Within PBEsol, SrErIr4 [No. 216] is found to have a V/N of 18.0 Å3/atom.
ZrRu2Ge [No. 225] was studied in r2SCAN, where its V/N equals 15.2 Å3/atom.
CuSiP2 [I-42d] was studied in vdW-DF2, where its V/N equals 19.4 Å3/atom.
Within HSE06, LiScSSe [Cc] is found to have a V/N of 24.6 Å3/atom.
Within HSE06, Hg3ZnSe4 [No. 160] is found to have a V/N of 27.8 Å3/atom.
ZnCdAl2I8 [No. 1] was studied in rVV10, where its V/N equals 38.3 Å3/atom.
Within LDA, PbTe [No. 194] (uniaxial [11-20] strain of +0.8%) is found to have a V/N of 33.2 Å3/atom. Measurements on unstrained PbTe (Fm-3m) find a volume of 33.90 Å³/atom (diffraction).
TaPt2S3TeSe2 [Cm] was studied in r2SCAN+D3(BJ), where its V/N equals 21.5 Å3/atom.
RbMg4Sb3 [No. 123] (under 2 GPa pressure) was studied in r2SCAN, where its V/N equals 29.2 Å3/atom.
Within HSE06, BaCd2O3 [Immm] is found to have a V/N of 15.5 Å3/atom.
Within rSCAN, TiNiGe half-Heusler is found to have a V/N of 14.7 Å3/atom.
Within SG4, KH2N [P21/m] is found to have a V/N of 13.1 Å3/atom. As measured, KH2N (P21/m) has a volume of 13.86 Å³/atom (diffraction).
ZrTi2Pd3Zn6 [Imm2] was studied in SevenNet-0 (machine-learned potential), where its V/N equals 15.5 Å3/atom.
YbCo2 [No. 227] (ε_biax = +2% in the (001) plane) was studied in PBEsol, where its V/N equals 14.5 Å3/atom. In the lab, unstrained YbCo2 (Fd-3m) shows a volume of 15.04 Å³/atom (diffraction).
Within PBEsol, HgSO4 [No. 31] is found to have a V/N of 12.8 Å3/atom. When HgSO4 (Pmn21) is measured, the volume is 12.65 Å³/atom (diffraction).
Within PBEsol, fcc Ti is found to have a V/N of 16.6 Å3/atom. When Ti (P63/mmc) is measured, the volume is 17.66 Å³/atom (diffraction).
Within PET-MAD-S 1.6 (machine-learned potential), Hf6ZrTiRh4 [No. 107] is found to have a V/N of 18.4 Å3/atom.
Within vdW-DF3-opt1, SnGeO4 [I41md] is found to have a V/N of 10.9 Å3/atom.
CsIrTe2 [P-3m1] was studied in SevenNet-l3i5 (machine-learned potential), where its V/N equals 32.1 Å3/atom.
Ge2Si7C [No. 160] was studied in r2SCAN, where its V/N equals 18.6 Å3/atom.
Co2Si [No. 225] was studied in MACE-MPA-0 (machine-learned potential), where its V/N equals 12.3 Å3/atom. As measured, Co2Si (Pnma) has a volume of 10.89 Å³/atom (diffraction).
Within HSE06, AgCuBi2S2Te2 [C2] is found to have a V/N of 30.1 Å3/atom.
Sr2MgAg [No. 99] was studied in rVV10, where its V/N equals 33.3 Å3/atom.
NiPd2Zn [Fm-3m] was studied in optB88-vdW, where its V/N equals 13.8 Å3/atom.
W [Pm-3n] (+1.5% biaxial strain in the (001) plane) was studied in AM05, where its V/N equals 16.0 Å3/atom. In experiments on unstrained W (Pm-3n), the volume is 16.42 Å³/atom (diffraction).
RbLaSeTe [R3m] was studied in HSE06, where its V/N equals 37.6 Å3/atom.
Sc3GaN4 [No. 12] was studied in PBEsol, where its V/N equals 10.8 Å3/atom.
Al2BAs3 [P3m1] (-0.5% uniaxial strain along [0001]) was studied in PET-OMAD-S (machine-learned potential), where its V/N equals 19.8 Å3/atom.
Within rVV10, W2TiMoTe8 [P-6m2] (+0.75% uniaxial strain along [11-20]) is found to have a V/N of 27.1 Å3/atom.
Within optB88-vdW, Ga4BiSb3 [No. 215] is found to have a V/N of 31.3 Å3/atom.
Within HSE06, HgCd3SSe3 [No. 8] is found to have a V/N of 28.2 Å3/atom.
Within r2SCAN+rVV10, monoclinic As2Se3 (uniaxial [001] strain of -2%) is found to have a V/N of 26.0 Å3/atom. In experiments on unstrained As2Se3 (P21/c), the volume is 25.62 Å³/atom (diffraction).